Computed values

* KLiO (Cmce): DFT (r2SCAN) atomic volume 15 Å³ per atom
* K₃SiF₇ (#127): r2SCAN+rVV10 atomic volume 14 Å³ per atom
* NaSr3 (Pm-3m): DFT (r2SCAN) atomic volume 52 Å³ per atom
* M'-yttrium tantalate (#13): DFT (r2SCAN) atomic volume 12 Å³ per atom; vs experimental value: volume 12.22 Å³/atom (diffraction)